Calculations on h-BN in P63/mmc (+3.38% shear strain between [1-100] and [11-20]) with GW (G0W0@PBE) yield a calculated band gap of 5.06 eV. As measured, unstrained BN (h-BN, P63/mmc) has a band gap of 6.1 eV.

With PBEsol, we obtain for TiPt3Si3Ge in Pm a lattice constant a of 5.587 Å, a lattice constant b of 3.569 Å, a lattice constant c of 6.170 Å, a density of 10.66 g/cm³, a mean distance to the nearest neighbour of 2.447 Å and a β of the conventional cell of 90.49 °.

With PBE+D4, we obtain for bismuth monoselenide (BiSe) in Fm$\bar{3}$m (3 GPa) a density of states within about 0.2 eV of the Fermi level of 0.701 states/eV per atom and a mean Fermi velocity of 10.30 10⁵ m/s.

With PBEsol, we obtain for CdIn in Pmmn (-4.5% biaxial strain in the (001) plane, other dimensions held) a density of states within about 0.2 eV of the Fermi level of 0.379 states/eV per atom and a mean in-plane stress, positive in tension of -6.752 GPa.

Calculations on WMoS$_3$Se in P3m1 (-1.2% isotropic strain within the (0001) plane) with r2SCAN+D3(BJ) yield a lattice constant a of 3.161 Å, a lattice constant c of 12.60 Å, a density of 6.931 g/cm³, a mean distance to the nearest neighbour of 2.416 Å, a shortest distance from S to its first shell of neighbours of 2.390 Å and a longest distance from S to its first shell of neighbours of 2.404 Å.

Calculations on Zr$_3$CN$_2$ in C2/m (C2/m-ordered, unlike-pair fraction 44%) with r2SCAN yield a volume of 12.4 Å³/atom.

Calculations on Ti$_2$Pt$_2$GeSi in R3m (-0.8% isotropic strain within the (0001) plane) with MACE-MPA-0 (machine-learned potential) yield a volume of 17.4 Å³/atom.

With revPBE, we obtain for NiSi$_3$P$_4$ in I$\bar{4}$2m (+1.5% [110] uniaxial strain) a calculated smallest direct gap of 0.421 eV.

Calculations on delafossite CuInO2 in R-3m (-1% uniaxial strain along [0001]) with PBE yield a mean transverse strain of 0.411 %.

Calculations on SrAg2Si2 in I4/mmm (+2% biaxial strain in the (001) plane) with revPBE yield a volume of 21.6 Å³/atom. Experimentally, unstrained SrAg2Si2 (I4/mmm) has a volume of 20.11 Å³/atom (diffraction).

Calculations on Hg5S3Se2 in I-4m2 with PET-OMAD-S (machine-learned potential) yield a volume of 26.7 Å³/atom.

With PBEsol, we obtain for InGa$_3$Al$_2$P$_6$ in P$\bar{4}$m2 (-1% isotropic strain within the (110) plane) (remark: doubtful) a static permittivity of 12.2.

With PET-OMAD-S (machine-learned potential), we obtain for tetragonal germanium dioxide (+1.5% [001] uniaxial strain) an energy relative to the unstrained cell of 2.657 meV/atom and a uniaxial stress, positive in tension of 5.983 GPa.

With PBE, we obtain for GeSi$_7$C$_8$ in P3m1 a hole mass (harmonic mean over directions) of 0.631 m_e.

With vdW-DF-C09, we obtain for Mg$_2$CdZn$_2$O$_5$ in Imm2 a mean electron mass of 0.22 m_e.

With LDA, we obtain for GaAl$_4$Sb$_5$ in Imm2 a hole mass (harmonic mean over directions) of 0.155 m_e.

Calculations on ScPb$_2$NbO$_6$ in Pmm2 (uniaxial strain ∥ [010]: +1.6%, transverse dimensions constant) with PBEsol yield an energy relative to the unstrained cell of 2.095 meV/atom and a uniaxial stress, positive in tension of 3.449 GPa.

Calculations on Ta$_3$SbO$_{10}$ in Pm with PET-OMAD-S+D3(BJ) (machine-learned potential) yield a shear modulus (Hill average) of 64.47 GPa, a Young's modulus (Hill average) of 174.9 GPa, a Poisson's ratio (Hill average) of 0.357, a longitudinal speed of sound in a polycrystal of 6.360 km/s, a transverse speed of sound in a polycrystal of 3.002 km/s and an elastic Debye temperature of 420.6 K.

With PBE, we obtain for a sheet of WMoS4 an ionization energy of 5.84 eV.

Calculations on tetragonal PbTiO3 in P4mm (+0.8% uniaxial strain along [110]) with r2SCAN (remark: without LO-TO splitting) yield a top optical phonon of 693 cm-1. In experiments on unstrained PbTiO3 (tetragonal perovskite, P4mm), the highest zone-centre phonon is 626.8 cm⁻¹ (ceramic, 300 K, unpolarised Raman).

With PET-OMAD-S (machine-learned potential), we obtain for Ge$_5$As$_3$ in P4/mmm (P4/mmm-ordered, unlike-pair fraction 58%) a lowest optical phonon at the zone centre (negative if imaginary) of -135.6 cm⁻¹.

Calculations on In$_2$ScAlN$_4$ in Pm (+3% isotropic strain within the (100) plane) with PBEsol yield a mean electron mass of 0.14 m_e.

With PET-MAD-S 1.6 (machine-learned potential), we obtain for ZrGe$_2$N$_4$ in R3m (remark: without LO-TO splitting) a top optical phonon of 895 cm-1.

With PBE, we obtain for Ga$_2$AlN$_3$ in P3m1 a volume of 11.4 Å³/atom.

Calculations on rubidium tungstate (Rb$_2$WO$_4$) in Fd$\bar{3}$m with PET-OMat-S (machine-learned potential) (remark: without LO-TO splitting) yield a top optical phonon of 868 cm-1.

Calculations on silver chromite (AgCrO$_2$) in P2/m with PBEsol yield a mean electron mass of 0.92 m_e.

Calculations on Ca$_2$TiFeO$_6$ in P4/mmm with PET-OMat-S (machine-learned potential) yield a lowest optical phonon at the zone centre (negative if imaginary) of -179.3 cm⁻¹.

Calculations on PdAs2O6 in P-31m (on the lattice of NiAs2O6) with PET-OMat-S (machine-learned potential) yield a bulk modulus of 206 GPa.

Calculations on Rb$_2$KNiF$_6$ in P$\bar{1}$ with PBE+U yield a lattice constant a of 6.260 Å, a lattice constant b of 6.280 Å and a lattice constant c of 6.285 Å.

Calculations on Sn$_2$WO$_5$ in C2/m (lattice parameters set to Pb$_2$WO$_5$ values) with r2SCAN yield a calculated band gap of 2.60 eV.

With PET-OMat-S (machine-learned potential), we obtain for Ir$_3$PdGeSi$_3$ in Pm a shear modulus (Hill average) of 77.08 GPa and a Young's modulus (Hill average) of 202.8 GPa.

Calculations on 1T-hafnium diselenide (+1.2% [11$\bar{2}$0]/[0001] shear strain) with PBE0 yield a calculated smallest direct gap of 2.893 eV. In experiments on unstrained HfSe2 (1T, P-3m1), the smallest direct gap is 2.02 eV (reflectivity).